TlTeF5 (Pnma): calculated and measured properties

Volume. Calculations give 16.66 Å³/atom with r2SCAN+rVV10 and 17.57 Å³/atom with r²SCAN. Measurements give 17.93 Å³/atom (diffraction).